Computed values

At the DFT (PBEsol) level, Ti3Co3Ge2Si (space group P-62m, hexagonal) ((0001)-plane biaxial strain: -4.5%) shows a net magnetization of 0.00 μB per atom.
In experiments on TiSi2 (Fddd), the volume is 14.14 Å³/atom (diffraction). At the PET-MAD-S 1.6 (machine-learned potential) level, C54 titanium disilicide shows an average volume per atom of 13.9 Å3/atom.
At the PBE+D3(BJ) level, LiAgCS3 (space group Cc) shows a CBM effective mass of 2.00 m_e.
According to r2SCAN+D3(BJ), silver has an average DOS within approximately ±0.2 eV of the Fermi level of 0.254 states/eV per atom and a mean Fermi velocity ⟨vF⟩ of 14.81 10⁵ m/s.
At the DFT (PBEsol) level, W2Mo (space group P-3m1) shows an a-axis lattice constant of 4.453 Å, a c-axis length of 2.726 Å, a ρ of 16.44 g/cm³, an average nearest-neighbor distance of 2.725 Å, a shortest bond length from W to its first coordination sphere of 2.725 Å and a longest W bond length in the first coordination shell of 2.731 Å.
At the LDA (VWN) level, Na3SbS4 (space group I-43m) shows a theoretical Eg of 1.80 eV.
According to r2SCAN+rVV10, Li2LaIn (space group Fm-3m, cubic) (remark: doubtful) has an average DOS within approximately ±0.2 eV of the Fermi level of 0.235 states/eV per atom and a mean Fermi velocity ⟨vF⟩ of 4.229 10⁵ m/s.
At the DFT (PBE) level, Li2Ag3In3 (space group Cm, monoclinic) ((001)-plane biaxial strain: -1.5%) shows a longest In bond length in the first coordination shell of 3.259 Å and an ε⊥ (normal to the (001) plane) of 1.108 %.
According to DFT (PBEsol), Ge3Si3N8 (space group P-6, hexagonal) ((0001)-plane biaxial strain: +1.2%) has a static dielectric constant ε0 of 9.2.
According to PET-OMat-S (machine-learned potential), Ni4SiTi3 (space group Pm) has a min. optical phonon freq. at Γ (imag. as negative) of 95.68 cm-1.
As measured, CdS (F-43m) has a volume of 24.81 Å³/atom (diffraction). At the DFT (PBEsol) level, zinc-blende cadmium sulphide shows an average volume per atom of 24.8 Å3/atom.
According to DFT (PBEsol), NaLi6Sc (space group R-3m, rhombohedral) has an average DOS within approximately ±0.2 eV of the Fermi level of 0.825 states/eV per atom.
As measured, ZnS (P63mc) has a band gap of 3.91 eV (2H, 2 K, gap at Gamma). At the r2SCAN+D3(BJ) level, wurtzite zinc sulphide shows a theoretical Eg of 2.86 eV.
Measurements on FeNi (P4/mmm) find a = 2.533, c = 3.582 Å (tetrataenite, tetraauricupride type, primitive tetragonal cell, Z=1). Measurements on FeNi (tetrataenite, P4/mmm) find a density of 8.28 g/cm³. According to DFT (PBEsol), tetrataenite (FeNi) has a ρ of 8.843 g/cm³, an average nearest-neighbor distance of 2.467 Å, an a-axis lattice constant of 2.467 Å, a c-axis length of 3.534 Å and a ⟨d⟩ from the Fe site to its 12 NNs of 2.478 Å.
According to MACE-MPA-0+D3(BJ) (machine-learned potential), titanium orthosilicate (space group P6_3mc, hexagonal) ((0001)-plane biaxial strain: +0.5%) has a strain energy Es of 0.477 meV/atom and an average in-plane normal stress (+ tensile, − compressive) of 0.738 GPa.
At the DFT (PBE) level, Sr2ZrTiO6 (space group P4mm) shows a theoretical Eg of 2.02 eV.
Experiment gives unstrained CsHSO4 (P21/c) a volume of 16.34 Å³/atom (diffraction). At the PET-OMAD-S (machine-learned potential) level, monoclinic cesium bisulfate ((100)-plane biaxial strain: -1%) shows an average volume per atom of 16.2 Å3/atom.
At the DFT (PBE) level, Ge2ZrSnO6 (space group Amm2, orthorhombic) (remark: doubtful: it includes the strain energy of another functional's geometry) shows a formation energy per atom of -1.67 eV atom⁻¹.
According to WC, TiNbVN3 (space group P3m1, trigonal) has an average DOS within approximately ±0.4 eV of the Fermi level of 0.460 states/eV per atom.
At the PET-MAD-S 1.6 (machine-learned potential) level, ZrHfMo4N6 (space group P-3m1) (-1% uniaxial strain along [0001]) shows an average volume per atom of 10.7 Å3/atom.
According to r2SCAN meta-GGA, KNa2CrO3 (space group P4_2/mnm, tetragonal) has a theoretical lowest unoccupied minus highest occupied band energy on the Brillouin-zone sampling grid (can exceed the band gap, 0 if smaller than 0.1 eV) of 0.68 eV.
According to DFT (PBE), PbSrTi2O6 (space group P4/mmm, tetragonal) (shear strain of +1.5% between the [110] and [001] directions) has a strain energy Es of 0.810 meV/atom and a tangential stress of 1.515 GPa.
Experimentally, BaF2 (Fm-3m) has a formation enthalpy of -287 kcal/mol (fluorite type, 298 K). According to DFT (PBE), cubic BaF2 (space group Fm-3m) has a formation energy per atom of -3.87 eV atom⁻¹.
According to GFN1-xTB (tight binding), GaAlAs2 (space group C2, monoclinic) has an energy relative to the C222 ordering of 4.709 meV/atom.
At the MACE-MPA-0 (machine-learned potential) level, fluorite-type platinum dialuminide (space group Fm-3m, cubic) ((001)-plane biaxial strain: -1%) shows a min. optical phonon freq. at Γ (imag. as negative) of 225.8 cm-1.
At the rev-vdW-DF2 level, CuGeSb2Te5 (space group P3m1, trigonal) shows an average volume per atom of 28.2 Å3/atom.
According to DFT (PBE), LuLaIr6B4 (space group P6/mmm, hexagonal) has an a-axis lattice constant of 5.472 Å, a c-axis length of 6.375 Å, a ρ of 15.17 g/cm³ and an average nearest-neighbor distance of 2.381 Å.
According to DFT (PBEsol), ZrBeSi (space group P6_3/mmc, hexagonal) ((11-20)-plane biaxial strain: -1%) has an ε⊥ (normal to the (11-20) plane) of 0.451 %.
At the DFT (PBEsol) level, GeSi2O6 (space group C222, orthorhombic) ((001)-plane biaxial strain: -3%) shows an a-axis lattice constant of 4.989 Å, a lattice parameter b of 8.777 Å, a c-axis length of 5.874 Å, a ρ of 2.903 g/cm³, an average nearest-neighbor distance of 1.624 Å and a shortest bond length from O to its first coordination sphere of 1.607 Å.
According to GW (G0W0 from LDA), Y2Se2HI (space group Pmm2, orthorhombic) (remark: doubtful: the step to a band edge, which was taken from another method's bands, may not hold here) has a theoretical smallest valence-to-conduction band gap at the same k-point of 1.059 eV.
At the DFT (PBE) level, WTi3Si4 (space group Pmm2, orthorhombic) ((001)-plane biaxial strain: -1%) shows a longest Ti bond length in the first coordination shell of 2.981 Å and an ε⊥ (normal to the (001) plane) of 1.141 %.
According to Stillinger-Weber (force field), wurtzite CdSe (space group P63mc) (-1.5% uniaxial strain along [11-20]) (remark: without LO-TO splitting) has a highest-frequency Γ mode without LO–TO splitting of 262 cm-1.